Calculated properties

GGA-PBEsol gives B2PSb (space group R3m) (+4.5% biaxial strain in the (0001) plane) a wavenumber of the lowest-lying optical phonon at the Brillouin zone centre (negative if imaginary) of 145.1 1/cm, a κ_l,avg (300 K) of 74.35 W/(m K), a phonon thermal conductivity along the c-axis at 300 K of 77.47 W/(m K) and a directionally averaged lattice thermal conductivity at 300 K without isotope scattering of 79.94 W/(m K).

GAM predicts that ordered Cd₀.₅Hg₀.₅Se (space group Cm) has a cell volume per atom of 32.2 A^3/atom.

HSE06 predicts that AgLiBa₂P₂ (space group C2/m) has a frequency of the highest optical mode at Γ in the computed cell of 366.6 1/cm and an alloy formation enthalpy from the P63/mmc parent compounds BaAgP and BaLiP of -0.037 meV atom⁻¹.

r²SCAN predicts that AlIn₂ScN₄ (space group Amm2) (8 GPa) has a wavenumber of the lowest-lying optical phonon at the Brillouin zone centre (negative if imaginary) of 81.59 1/cm, a κ_l,avg (300 K) of 57.41 W/(m K) and a directionally averaged lattice thermal conductivity at 300 K without isotope scattering of 57.79 W/(m K).

HSE06 gives RuMoZr₂ (space group Fm-3m) (remark: without LO-TO splitting) a highest Γ-point phonon frequency of 206 1/cm.

MACE-MPA-0 (machine-learned potential) predicts that ZnCdMg₆Se₈ (space group P4/mmm) has a G_VRH of 37.93 GPa, a polycrystalline Young's modulus (Hill) of 94.90 GPa, an elastic stiffness c11 of 114.1 GPa, an elastic stiffness c12 of 37.87 GPa, an elastic stiffness c13 of 38.35 GPa and an elastic stiffness c33 of 114.3 GPa.

LDA gives InZnTlI₂Br₄ (space group C2) a theoretical energy gap of 1.67 eV.

vdW-DF3-opt1 gives H₅NBr₂ (space group Imm2) a wavenumber of the lowest-lying optical phonon at the Brillouin zone centre (negative if imaginary) of 63.56 1/cm.

GGA-PBEsol gives CuMgCsSe₂ (space group Cmme) a mean high-frequency relative permittivity of 5.119 and a zero-frequency electronic refractive index (directional average) of 2.262.

WC gives Be3MgTe4 (space group P-43m) (remark: without LO-TO splitting) a highest Γ-point phonon frequency of 483 1/cm.

PET-MAD-S 1.6 (machine-learned potential) gives RuZn6 (space group Fm-3m) a bulk modulus of 109 GPa.

PET-OMat-S (machine-learned potential) predicts that Sn₂BeMgP₂As₂ (space group P1) (+1% biaxial strain parallel to (001)) has a wavenumber of the lowest-lying optical phonon at the Brillouin zone centre (negative if imaginary) of 77.59 1/cm.

HSE06+D3(BJ) gives MoRe₂S₃Se₂Te (space group Cm) a m_e* of 0.60 m0.

LDA gives lithium tetraselenophosphate (Li₃PSe₄) (space group P-43m) a bulk modulus of 10 GPa.

r²SCAN predicts that Zn₃BeTe₄ (space group P-43m) has a theoretical energy gap of 2.29 eV.

GGA-PBEsol gives HgAg₂SiSe₃Te (space group Cm) (+0.75% biaxial strain parallel to (001)) a wavenumber of the lowest-lying optical phonon at the Brillouin zone centre (negative if imaginary) of 15.27 1/cm.

r2SCAN+rVV10 predicts that rock-salt InN (space group Fm-3m) (-0.5% uniaxial strain along [111]) has a cell volume per atom of 12.5 A^3/atom. Experiment gives unstrained InN (P63mc) a volume of 15.39 Å³/atom (diffraction).

GGA-PBEsol gives FeLiBr₄ (space group I-4) a wavenumber of the lowest-lying optical phonon at the Brillouin zone centre (negative if imaginary) of 32.68 1/cm.

SevenNet-0 (machine-learned potential) gives Al₂BiLaO₆ (space group Imm2) (ε_[100] = +1.5%, uniaxial) a wavenumber of the lowest-lying optical phonon at the Brillouin zone centre (negative if imaginary) of -41.95 1/cm.

HSE06 gives TaNbAsP (space group Pmm2) a DOS within ~0.2 eV of E_F of 0.081 states/eV per atom, a G_VRH of 115.8 GPa, a polycrystalline Young's modulus (Hill) of 291.5 GPa, a ν_H of 0.259, a polycrystalline P-wave velocity of 6.088 km s⁻¹ and an isotropic aggregate V_S of 3.472 km s⁻¹.

LAK gives HfPdCuGe2 (space group I-4m2) a DOS within ~0.2 eV of E_F of 0.241 states/eV per atom.

MVS predicts that ThLi₂K₂O₄ (space group C2/m) (-2.25% biaxial strain parallel to (001)) has a theoretical smallest direct gap of 4.491 eV.

r²SCAN gives Hg₂CdMgSeTe₃ (space group Cm) an average nearest-neighbor distance around Cd (CN = 4) of 2.779 Å and an average nearest-neighbor distance around Hg (CN = 4) of 2.805 Å.

HSE06 gives BAl₄As₄Sb (space group Imm2) a theoretical energy gap of 1.10 eV.